Calculated properties

- CuPdRbSe5 (No. 11): HSE06 calculated smallest direct gap 1.85 eV
- CsRbSiSe3 (C2/m), temperature: 300: Boltzmann equation in PET-MAD, on a structure that the potential relaxed and DFT didn't relative coherence contribution to the lattice thermal conductivity at 300 K (BTE, machine-learned potential) 24 %, fraction of the scattering of heat-carrying phonons arising from four-phonon (4ph) processes at 300 K in a Boltzmann transport calculation with a machine learning interatomic potential (MLIP) 17 %, mean free path above which phonons carry half of the heat at 300 K (Boltzmann transport, machine-learned potential) 7.6 nm
- AgNbS2 (R-3m): r2SCAN+rVV10 E_form -0.91 eV per atom
- P2TeO7 (P-1): HSE06 calculated electronic band gap 5.58 eV
- KSnO2F (P4/mmm): r²SCAN calculated electronic band gap 0.53 eV
- CoZr2 (No. 140): r2SCAN+rVV10 E_form -0.16 eV per atom; vs measured: formation enthalpy = -79.3 kJ/mol (by direct synthesis calorimetry)
- BaNa2O4 (No. 12): HSE06 calculated electronic band gap 4.41 eV
- Cs2NiP2 (No. 63): r²SCAN E_form -0.59 eV per atom
- TaN (P-62m): PBEsol, harmonic lowest non-acoustic phonon frequency at Γ using the PBEsol functional (negative values denote imaginary modes) 148 1/cm, ω_max(Γ) (PBEsol, no NAC) 705 1/cm, PBEsol-calculated frequency of the lowest-lying cell-doubling phonon (negative for an unstable mode) 103 1/cm, PBEsol frequency of the most unstable phonon mode (negative, or 0 if no mode is unstable) 0 1/cm, maximum phonon frequency (PBEsol) 710 1/cm, average phonon wavenumber in GGA-PBEsol 401 1/cm
- CuLuSSe (No. 156): HSE06 calculated smallest direct gap 2.77 eV
- H4Li2Ni (No. 64): r²SCAN ρ_calc 2.28 g/cm^3, energy relative to competing phases 47 meV atom⁻¹, atomization energy per atom 2.75 eV per atom
- Ba2H6Ni (No. 12): G0W0@r2SCAN calculated direct–fundamental quasiparticle gap difference (G₀W₀, electron–hole interaction neglected) 0.07 eV